At the r²SCAN+rVV10 level, monoclinic NaGeSiN3 in Cc, no. 9 shows a computed energy gap of 3.97 eV.

According to HSE, rhombohedral DyAuS2 in R-3m, no. 166 (remark: with spin-orbit coupling) has an E_hull (compound itself excluded from the hull) of 31 meV atom⁻¹.

At the r²SCAN level, a (21-31) slab of rhombohedral LiMgPO4 (lithium magnesium phosphate) in R3, no. 146 shows a γ_surf of 0.95 J/m².

According to r²SCAN+rVV10, orthorhombic AlCl2 (aluminum dichloride) in Pnna, no. 52 has a theoretical density of 1.98 g/cc, an E_hull (compound itself excluded from the hull) of 276 meV atom⁻¹ and a cohesive energy of 3.50 eV atom⁻¹.

According to r²SCAN, TaMo3Si8 in P4/mmm has a formation energy of -0.43 eV atom⁻¹.

At the r²SCAN level, ZrRhIr2Au2 in C2/m shows a theoretical density of 16.72 g/cc, a cohesive energy of 5.82 eV atom⁻¹ and a density of states at the Fermi level of 0.604 per eV per atom.

At the r²SCAN level, tetragonal Mo3Sb in P4/nmm, no. 129 shows a theoretical density of 9.19 g/cc, an E_hull (compound itself excluded from the hull) of 41 meV atom⁻¹, a cohesive energy of 4.82 eV atom⁻¹ and a density of states at the Fermi level of 0.30 per eV per atom.

According to r²SCAN, orthorhombic LiNiCuIn in Pmmm, no. 47 has a formation energy of -0.09 eV atom⁻¹.

At the HSE level, rhombohedral CeIn4Al3(BO3)8 in R-3, no. 148 (remark: the magnetic order is undecided) shows a maximum on-site magnetic moment of 0.93 μB, a μ_0M of 0.03 T and an energy by which FM order is favored over the best competing order of 0.0 meV per magnetic atom.

At the r²SCAN level, hexagonal Hf3ZnC2 in P63/mmc, no. 194 shows a formation energy of -0.73 eV atom⁻¹.

According to the study of a defect (r²SCAN, against HSE06's band edges, with one trapped carrier's self-interaction removed), a Li atom occupying a Be lattice site in orthorhombic CdBe2S3 in Cmc21, no. 36 has a defect formation energy for a midgap Fermi level, minimized over the allowed atomic chemical potentials of -0.13 eV.

At the r²SCANh level, rhombohedral TlGa25SbAs25 in R3, no. 146 shows a formation energy of -0.44 eV atom⁻¹.

At the HSE level, Ca2Sc2O5 in Cmcm shows a computed energy gap of 4.89 eV.

According to r²SCAN+rVV10, Cs2RbIn2AlSe6 in I4/mcm has a formation energy of -1.19 eV atom⁻¹.

According to HSE, trigonal Li2PaBr6 in P-31m, no. 162 has a computed minimum direct energy gap of 3.31 eV and a computed electronic band gap E_g with SOC included of 3.11 eV.

At the r²SCAN level, tetragonal SrZn2Si2(102) in I4/mmm, no. 139 shows a work function Φ of 3.35 eV.

According to r²SCAN, triclinic Fe4As5Te3(001) in P1, no. 1 has a γ_surf of 0.78 J/m².

According to r²SCAN, tetragonal Mg5Pt6Tl(001) in P4/nmm, no. 129 has a r2SCAN E_ads(H2S, molecular) of -0.11 eV.

At the r²SCAN+U level, Na15W4O20 in P-1 shows a bulk modulus B_0 of 62 GPa.

According to r²SCAN, Lu5Pd2Au in P4/ncc has a V/N of 23.1 Å³/atom.

At the HSE06, with the vacuum from r²SCAN+rVV10 level, monoclinic Tl2LaP2S7(20-1) in C2/m, no. 12 shows a HSE06 ionisation potential (IP) for the lowest-energy facet of 6.03 eV.

According to r²SCAN+U, quasi-harmonic to first order, CrBO3 in Pnma has a directionally averaged coefficient of linear thermal expansion α_L at 300 K from r2SCAN+U of 4.5 ppm/°C, a mean linear thermal expansion coefficient from 300 to 1000 K calculated with r2SCAN+U of 6.1 ppm/°C, a Grüneisen γ (r²SCAN+U, 300 K) of 0.95 and an αK_T at 300 K from r²SCAN+U of 2.61 MPa/K. In the lab, CrBO3 (R-3c) shows a linear thermal expansion coefficient of 6 10⁻⁶/K (powder, 295 to 903 K, high-temperature X-ray diffraction).

According to r²SCAN, the (10-11) surface of Pd6Au3In in R-3m has a γ_surf of 1.35 J/m².

At the r²SCAN level, interstitial H in Ca6RuPd2 in P-62m shows a H binding energy (one added atom) of 1.06 eV, a ΔV_rel(H_i) of 2.1 Å^3 and a H-induced change in net cell magnetic moment (one atom added) of 0.00 μB.

At the HSE level, tetragonal BaSrZnTeO6 in P42/nnm, no. 134 shows a computed minimum direct energy gap of 3.01 eV and a computed electronic band gap E_g with SOC included of 3.01 eV.

According to r²SCAN, tetragonal yttrium oxyfluoride has a bulk modulus B_0 of 136 GPa.

According to r²SCAN, a neutral O vacancy defect in M'-gadolinium tantalate has a ΔM_tot per vacancy of 0.00 μB.

According to r²SCAN, monoclinic La12CoNi9Ir2Al12(001) in Pm, no. 6 (remark: on the second side of (001), C next to La, H to Al and La) has a CH4 dissociation barrier relative to the adsorbed molecule at the r2SCAN level of 0.82 eV, a dissociative adsorption barrier of gas-phase CH4 (r2SCAN) of 0.71 eV, a r2SCAN energy of CH4 fragments coadsorbed on neighboring sites of -0.21 eV and a r2SCAN transition-state energy for CH4 dissociation of 0.71 eV.

According to HSE, cubic Fr3SbTe3 in P213, no. 198 has a computed energy gap of 2.44 eV.

According to r²SCAN, orthorhombic Pd4B in Fdd2, no. 43 has a net spin moment of 0.00 μB/atom.

According to r²SCAN, a neutral Al vacancy defect in tetragonal WAlB (tungsten aluminum boride) in I41/amd, no. 141 (Al-rich chemical potentials) has a formation enthalpy of 0.71 eV.

At the r²SCAN level, monoclinic GeO2 (germanium dioxide) in Cm, no. 8 shows a bulk modulus B_0 of 184 GPa. As measured, GeO2 (amorphous) has a bulk modulus of 24 GPa (adiabatic).